rVV10 gives an atomically thin sheet of SnSiTe₃ (P3̄1m) (1L nanosheet) a work function of 5.1 eV.

DFT-r2SCAN gives the (110) surface of Hf3GaN (Cmcm) (12.7 Å film) a work function of 3.5 eV.

BEEF-vdW gives a (101) slab of ordered Hf₀.₈Ti₀.₂Zn (P4/mmm) (d_slab = 6.3 Å) a work function of 4.3 eV.

DFT-r2SCAN predicts that a (100) slab of Al₂InZn₂ (I4/mmm) (d_slab = 9.9 Å) has a work function of 4.5 eV.

DFT (LDA) predicts that the (010) surface of LaCoC2 (Amm2) (11.3 Å film) has a work function of 3.5 eV.

DFT-r2SCAN gives the (110) surface of ScPtNiSn (F-43m) (4.5 Å film) a work function of 3.9 eV.

DFT-r2SCAN predicts that a (112̄0) slab of VScO₃ (R3̄) (d_slab = 5.1 Å) has a work function of 3.9 eV.

DFT-r2SCAN gives a (0001) film of Au8AgZn6 (about 11 Å thick (on the ordered crystal's own axes), with Ni for the outermost Au) (remark: doubtful: the k-mesh, or the interpolation on it, may be too coarse) a work function of 4.6 eV.

DFT-r2SCAN gives a (112̄0) slab of Rh₂Ru (P3̄m1) (d_slab = 6.7 Å) a work function of 4.4 eV.

HSE06+D3(BJ) predicts that an atomically thin sheet of 4Hb-tantalum(IV) sulfide (P6₃/mmc) (1L nanosheet) has a work function of 5.1 eV. In the lab, TaS2 (P-3m1) shows a work function of 5.2 eV.

DFT-PBEsol gives the (100) surface of Hf2In4Ga (P4/mbm) (15.0 Å film) a work function of 3.9 eV.

DFT-PBEsol predicts that a (100)-oriented film of SnPd₂La₂ (about 12 Å thick, orientation given in the ordered crystal's axes, with samarium in place of the outermost lanthanum) has a work function of 2.8 eV.

DFT-r2SCAN gives a (110) slab of Rh₅Y₄Sr (P4/mmm) (d_slab = 7.2 Å) a work function of 3.6 eV.

DFT-PBEsol gives the (110) surface of Ga2AsBi (I-42d) (6.4 Å film) (remark: doubtful) a work function of 4.6 eV.

DFT-r2SCAN predicts that a (110) slab of AlZn₄Ti₅ (P4/mmm) (d_slab = 7.9 Å) has a work function of 3.9 eV.

TM predicts that a (112̄0) slab of Mo₃V₂Nb₄ (P3̄m1) (d_slab = 9.0 Å) has a work function of 4.6 eV.